* NdBi2 (Cmcm): r2SCAN+rVV10 density 10.18 g/cm³, energy above competing phases 32 meV/atom, states at Fermi level 0.42 per eV per atom
* monoclinic Al2Ba3Sb4 (C2/c): HSE06 volume 36 Å³ per atom
* trigonal O38TiW18 (P3): r2SCAN density 10.59 g/cm³, energy above competing phases 16 meV/atom, cohesive energy 6.64 eV/atom
* Hg4Fe2In3Cr3O16 (R-3m): r2SCAN+U bulk modulus 159 GPa
* monoclinic AgCs2In3Te6 (C2/c): r2SCAN bulk modulus 20 GPa
* cubic DyGa2Sn14 (F-43m): r2SCAN phonon-limited resistivity at 300 K along the best direction in r2SCAN 87.36 μΩ cm, ratio of the highest to the lowest resistivity by direction in r2SCAN 1.00, phonon-limited resistivity at 77 K by Ziman's formula in r2SCAN 18.68 μΩ cm, rise of the phonon-limited resistivity with temperature at 300 K in r2SCAN 0.343 % per K, Drude lifetime of the electrons at 300 K in r2SCAN 10.1 fs, plasma energy in r2SCAN 2.36 eV
* rhombohedral Pd3PtSe6Tl2 (R-3m): r2SCAN energy of formation -0.5 eV per atom
* HfSi2O3N2 (Cm): r2SCAN shear modulus 65 GPa, Young's modulus 167 GPa
* MgFe2PdO6 (R3), double counting: following, bands: pbesol, kelvin: 600, wavelength: 633: PBEsol+DMFT at 600 K with no U on the anions, paramagnetic, at long wavelengths long-wave refractive index by DMFT 3.01
* HfWRe2N6 (Cmcm): HSE06 calculated least direct gap 0.47 eV
* tetragonal H2LiPd (P4/mmm): PBEsol net moment 0.0 μB per atom
* rhombohedral Co4LaSb9Sn3 (R3): r2SCAN+rVV10 net moment 0.0 μB per atom
* rhombohedral Lu6O12W (R-3): HSE06 net moment 0.0 μB per atom
* MnV3Cl8 (P-3m1), (10-18) surface: r2SCAN+U+rVV10 surface energy 0.5 J/m²
* K4Ga3AlO8 (Pca21), temperature: 300: r2SCAN share of the heat-carrying phonons' scattering that is by four-phonon collisions at 300 K by the Boltzmann equation in r2SCAN 28.2 %, free path beyond which half of the heat is carried at 300 K by the Boltzmann equation in r2SCAN 12.0 nm
* Sr3PbS4 (I4/mmm): r2SCAN electronic permittivity by r2SCAN 6.02
* monoclinic O5SrTi2 (C2): r2SCAN volume 12 Å³ per atom [experiment: O5SrTi2 (Cmm2): volume 24.65 Å³/atom (diffraction)]
* ScBeB2 (Cmcm), spin-orbit: if heavy: r2SCAN with the coupling to phonons Sommerfeld coefficient γ in r2SCAN, with any correction for spin-orbit coupling 2.43 mJ/(mol K²)
* 4H-InN (P63mc): Meep, on r2SCAN wire-grid extinction ratio at 193 nm 40.7 dB, wire-grid transmittance at 193 nm 29 %
* rhombohedral Ba3Gd4O9 (R32): r2SCAN density 6.94 g/cm³, energy above competing phases 33 meV/atom, cohesive energy 6.34 eV/atom
* monoclinic CsRuTa2Te3 (P2_1/m): vdW-DF3-opt2 volume 29 Å³ per atom
* monoclinic CaCsInS3 (C2/c): r2SCAN with the gap of HSE06, with independent particles film's extinction coefficient k at 193 nm 1.40, film's refractive index n at 193 nm 2.30
* half-Heusler CuMnSb, double counting: fixed, bands: r2scan, kelvin: 600: r2SCAN+DMFT at 600 K with a fixed double counting resistivity's change with a tenth of the assumed scattering rate 1 %, paramagnet's power factor at 600 K by DMFT 1.4 μW/(cm K²), paramagnet's electronic thermal conductivity at 600 K by DMFT 5.3 W/(m K)
* tetragonal InNb5Zr2 (P4/mmm): r2SCAN net moment 0.0 μB per atom